An In atom (bonded to 5 O; 3.65 Å from the defect) at an O vacancy (charge 0; the missing O was bonded to 1 In, 1 Ga and 2 Zn; nearest metals Ga at 1.7 Å, In at 1.8 Å, Zn at 1.9 Å, Zn at 2.8 Å and Zn at 2.9 Å) in In-Ga-Zn oxide (amorphous, 5:1:6 metal atomic ratio) was studied in r2SCAN meta-GGA (remark: not checked against measurements; a learned potential made the glass; with the core hole its sign may differ), where its initial-state ΔBE(In 1s) vs. the In mean in the defect-free film equals 0.04 eV and its In 1s binding energy shift without final-state effects, relative to the same atom in the absence of the defect equals 0.07 eV.

Within rev-vdW-DF2//r²SCAN+rVV10, the reaction PHC(CH3)3* → PC(CH3)3* + H* (decomposition of an adsorbed fragment; the group's H moves to a surface Si atom that is three or more bonds from its site, and its P atom bonds to a surface Si atom that is two bonds from its site) at the two atoms of one dimer (Si-PHC(CH3)3 and Si-H) on Si(001) 2×1 surface without co-adsorbates (lateral cell area of 2.36 nm²) (remark: not checked against measurements) is found to have a reaction energy of -0.31 eV and an E_rxn to the product, at the best site located of -0.57 eV.

Within transition-state theory on ωB97M(2)//PBE0-D3(BJ), the gas-phase reaction GeMe3(iBu) → GeHMe3 + Me2C=CH2 (remark: not checked against measurements) is found to have a log10(k∞/s⁻¹) at 200 °C of -27.3, a log10(k∞/s⁻¹) at 300 °C of -20.2 and a log10(k∞/s⁻¹) at 400 °C of -15.2.

Within r²SCAN+rVV10, Mg-substituted Pbca Hf0.5Zr0.5O2 (antipolar orthorhombic), Mg/(all cations) = 3.12%, compensating O vacancy site fraction = 1.56% (0% biaxial strain relative to the polar phase's (001) plane, lowest-energy orientation for this phase, one Zr16Hf15MgO63 SQS cell) is found to have an ECN(O) of 3.4 and an average length of bonds to O of 2.139 angstrom.

Within optB88-vdW//rev-vdW-DF2, the reaction Mo(OH)* → Mo* + OH* on Mo/Si-terminated tetragonal MoSi2(110) (remark: this method puts whole depositions too far uphill) is found to have a reaction energy with each species adsorbed separately of 0.63 eV.

Within r²SCAN with HSE06 band edges, a silver-for-titanium substitution in rutile TiO2 [#136] is found to have a highest stable defect charge state of 1 e and a lower limit of the stable charge states of -3 e.

Within r²SCAN on HSE06 geometries, a complex of an arsenic-for-silicon substitution and an interstitial hydrogen atom in alpha-quartz SiO2 [#154] (charge +1, spin 1/2, about C1 symmetry, nucleus: H with 1 O at 0.99 Å, part of the defect, 2.73 Å from the atom with the most spin) (remark: this charge is never the stable one) is found to have an isotropic component of the ¹H hyperfine tensor of 7.26 MHz, a ¹H dipolar hyperfine coupling T (A∥ = a_iso + 2T) of 9.99 MHz and a Voronoi spin population of the atom of 0.015 electrons.

Within r²SCAN+rVV10, dicarbonyl(methylcyclopentadienyl)(nitrosyl)molybdenum adsorbed on bare W(110) surface (slab cell with a surface area of 1.13 nm²) (remark: the adsorbed molecule has a nearly broken bond) is found to have a minimum C(molecule)–W(surface) distance of 2.06 angstrom, a minimum N(molecule)–W(surface) distance of 2.02 angstrom, a minimum O(molecule)–W(surface) distance of 1.99 angstrom, a maximum N-O bond elongation upon adsorption of 24 % and an adsorbate net charge from Bader analysis of -3.11 e.

gaseous GaMe(NH2)⁺ (singlet, cation of: amido(methyl)gallium) was studied in ωB97X-D3(BJ), where its distance between Ga and C equals 1.900 angstrom, its distance between Ga and N equals 1.748 angstrom and its C–Ga–N angle equals 180 deg.

Within r2SCAN meta-GGA, TiPdGe (titanium palladium germanide) [#189] is found to have a unit-cell parameter a of 6.589 angstrom and a c-axis lattice parameter of 3.721 angstrom. Experimentally, it has a = 6.603, c = 3.7 Å (293 K, diffraction).

An O atom (neighbours Ga at 1.83 Å (which has 4 O), Ga at 1.88 Å (4 O), Zn at 2.07 Å (5 O); 3.77 Å from the defect) at an O vacancy (charge 0; the missing O was bonded to 1 In, 2 Ga and 1 Zn; nearest metals Zn at 1.5 Å, Ga at 1.7 Å, Ga at 2.3 Å, In at 2.4 Å and Ga at 3.7 Å) in low-density amorphous structure of InGaZnO4 at 5.53 grams per cubic centimetre was studied in HSE06 on r²SCAN geometries (remark: such values missed their lab check; a learned potential made the glass), where its ¹⁷O quadrupole coupling constant (C_Q) equals 5.12 MHz and its electric-field-gradient (EFG) asymmetry η equals 0.81.

monoclinic P21/c Hf0.5Zr0.5O2 doped with 12.5% Sn on the cation sites (fully relaxed Hf14Zr14Sn4O64 supercell, one special quasi-random structure) was studied in r²SCAN+rVV10, where its mean static dielectric constant at fixed strain equals 18.2, its minimum principal value of the static relative permittivity tensor at fixed strain equals 15.0, its intermediate principal clamped static permittivity ε^S equals 18.8 and its largest principal static dielectric constant at fixed strain equals 20.7.

Within rev-vdW-DF2, the reaction BOC(CF3)(CHC(CF3)(O))* → hfac* + B* on Ir(211) (hfac: hexafluoroacetylacetonate) (remark: this method missed its lab check) is found to have an activation barrier relative to the adsorbed reactant of 1.05 eV.

Within PBEsol on r²SCAN geometries, the γ-line for a rigid shift of 1/3[11-20] on the (0001) plane of MoP (molybdenum phosphide) [#187] (remark: not checked against measurements) is found to have a γ_usf with in-plane atomic positions held fixed and relaxation along the plane normal of 2618 mJ/m².

an isolated neutral S–Re atom pair (unrestricted formalism, lowest electronic state obtained) was studied in scalar-relativistic r²SCAN, where its number of unpaired electrons (nα − nβ) at r = 2 Å equals 5.

Within one-shot HSE06 on r²SCAN+rVV10 orbitals and geometries, free-standing wz-AlN(0001) (bulk space group P6_3mc, thickness of 6 cation layers) (2×2 supercell, 3 NH2⁻ adsorbed on the positive surface and as many H⁺ on the negative surface per 33 Å² cell) (remark: not checked against measurements; sensitive to the arrangement of H; the k-mesh can miss a band edge) is found to have an EA (bulk band edge, positive polar face) of 0.78 eV and a bulk-based EA of the negatively polarized surface of -0.78 eV.

A C atom (in C9H24N3Zr; bonded to 2 H, N and C; one of 3 alike) of the adsorbed product of the step O-H* + Zr(NEtMe)4 → O-Zr(NEtMe)3* + HNEtMe on hydroxylated monoclinic ZrO2(-111), with 4.5 bridging OH per nm² (coverage 0.75 per nm²) was studied in r²SCAN+rVV10 (remark: the product may have lower forms), where its bond length d(C-H) equals 1.10 angstrom, its bond length d(C-N) equals 1.47 angstrom, its C-C bond distance equals 1.52 angstrom and its vertical distance above the highest heavy atom of the adsorbate-free surface equals 1.8 angstrom.

Within r²SCAN-D4//ωB97X-D3(BJ), the gas-phase dissociation GaMe(OtBu) → GaMe + OtBu (remark: not checked against measurements) is found to have a BDE(0 K) of 2.47 eV.

Within HSE06-D3(BJ)//r²SCAN+rVV10, the reaction N-H* + IiPr → N* and (IiPr·H)* (IiPr = 1,3-diisopropylimidazol-2-ylidene) on non-crystalline Si3N4 with 4.3 surface NH2 and 4.3 surface NH per square nanometer (slab cell with a surface area of 2.33 nm²) (remark: r2SCAN+rVV10 missed its lab check on barriers; its edge-sharing tetrahedra may be unusually reactive; one patch of a glass that a learned potential made; the slab has a lower form) is found to have an Ea from the adsorbed state of 0.53 eV and a TS energy relative to separated reactants of -0.68 eV.

The reaction Si-H + H2 → Si-H + H2 of one molecule with one Si-H bond in a-SiC:H (42 at.% H, Si40C44H60) (one site selected for low final-state energy, d(Si–H) = 1.5 Å, attacked Si with 1 H and 3 C neighbors, leaving H with 1 Si) was studied in r²SCAN+rVV10 (remark: not checked against measurements; the glass is a bond-switching model), where its energy of the pre-reaction complex relative to the gas-phase molecule and the bare glass equals -0.08 eV.

Within RPBE//rev-vdW-DF2, HCl adsorbed on Rh(111) precovered with 6.0 Cl per nm² (1.01 nm² cell) (remark: the same calculation in rev-vdW-DF2 missed its lab check on clean surfaces) is found to have an Ead (negative = bound) of 0.13 eV and a shift in adsorption energy vs. the clean surface (positive if weaker) of -0.03 eV.

B* on Al(111) (B coverage 2.0 atoms/nm², lowest-energy site) was studied in rev-vdW-DF2 (remark: a whole plane shifted sideways, so it may depend on the slab's size), where its smallest of the three boron vibration frequencies in the rigid-lattice approximation equals 313 cm-1, its middle of the three vibrational frequencies of B (host atoms fixed) equals 611 cm-1 and its B local vibrational mode (LVM) frequency, highest of three, host frozen equals 690 cm-1.

the reaction MoF5(g) + 5/3 NH3(g) → Mo(s) + 5/6 N2(g) + 5 HF(g) was studied in r²SCAN+rVV10//rev-vdW-DF2 (remark: this method missed its lab check, putting depositions too far uphill), where its reaction energy without zero-point or thermal corrections equals 2.51 eV, its free energy of reaction, ΔGr, at 200 °C and a partial pressure of 1 bar for each gas equals 0.46 eV, its free energy of reaction, ΔGr, at 300 °C and a partial pressure of 1 bar for each gas equals 0.07 eV and its free energy of reaction, ΔGr, at 400 °C and a partial pressure of 1 bar for each gas equals -0.32 eV.

interstitial F at the Σ11 (113)[1-10] symmetric tilt grain boundary in L12 Al3Sc (0.9 solute atoms per nm²) was studied in r2SCAN meta-GGA (remark: not checked against measurements), where its minimum E_seg with respect to an equivalent bulk Al3Sc site (negative if bound) equals -1.33 eV.

Within HSE06 on r²SCAN+rVV10 geometries, zinc blende AlN co-doped with 16.7% B and 16.7% Y on the cation sites (fully relaxed Al32B8Y8N48 supercell, one special quasi-random structure) (remark: not checked against measurements) is found to have a total energy relative to the wurtzite structure of 68.8 meV per formula unit.

the intermediate in the aqueous cleavage of the V-O bond of VO(OH)2-OVO(OH)2 (a cluster model of V2O5) by HCl (3 further explicit waters, etchant at 1 mol/L, its parts already together, a path on which the metal first binds the new group; at this point: with the bond whole and a new group other than water on the metal) was studied in ωB97M-V/SMD//B3LYP-D4, where its Wiberg bond index (WBI) for the V-O bond to the departing group equals 0.57, its partial charge on the central V from IAO population analysis equals 1.34 e, its charge of the departing O atom in the intrinsic atomic orbital basis equals -0.78 e and its V-Cl Wiberg bond order (new bond) equals 0.73.

Within PBEsol ΔSCF on r²SCAN+rVV10 geometries, a Ti atom (bonded to 4 F, and to Ni of the surface) of intact adsorbed TiF4 on bare, unpassivated (110) NiAl (adsorbate coverage of 1.08 per nm²) (remark: not checked against measurements; less sure for a transition metal in a compound) is found to have an EB(Ti 2p3/2) + Φ(adsorbate-free surface) − EB(Ti 2p3/2 of Ti bonded to 4 F in gas-phase TiF4) of -6.47 eV.

Within CCSD(T)//ωB97X-D3(BJ), gaseous AlMe(nPr) (name: methyl(propyl)aluminium) is found to have an adiabatic ionization energy (AIE) of 5.93 eV.

the dissociation of Mo((CH3)3CN)(NH)* into Mo(NH)* and (CH3)3CN* on Mo/N-terminated β-Mo2N(001) was studied in RPBE//rev-vdW-DF2 (remark: the program warned about an electronic state; only an estimate, as no saddle converged), where its activation barrier relative to the adsorbed reactant equals 1.66 eV.

Within scalar-relativistic LDA, an isolated neutral Mg–Re atom pair (lowest-energy state found, zero impact parameter, as a function of c.m. collision energy) (remark: not checked against measurements; lacks spin-orbit coupling, which matters here) is found to have a minimum approach distance at an energy of 1 eV of 2.069 angstrom, a minimum approach distance at an energy of 3 eV of 1.852 angstrom, a minimum approach distance at an energy of 10 eV of 1.568 angstrom, a minimum approach distance at an energy of 30 eV of 1.293 angstrom and a minimum approach distance at an energy of 100 eV of 1.013 angstrom.

Within PBEsol ΔSCF on r²SCAN geometries, a zinc-for-boron substitution in zinc-blende BN (charge -1, atom: B with 4 N at 1.50 to 1.59 Å, 2.6 Å from the defect) (remark: such values missed their lab check, which had only other elements) is found to have a ΔBE(B 1s) vs. defect-free bulk of -0.75 eV.

Within harmonic transition-state theory on rev-vdW-DF2, the reaction Ta(NH3)F5* → Ta(NH3)F4* + F* on N-terminated ε-TaN(10-11) (remark: this method missed its lab check on barriers) is found to have a log10 kf(200 °C) in s⁻¹ of 10.2, a log10 kf(300 °C) in s⁻¹ of 10.6, a log10 kf(400 °C) in s⁻¹ of 11.0 and a log10(k_rev/s⁻¹) at 300 °C, per site at unit coverages of 1.2.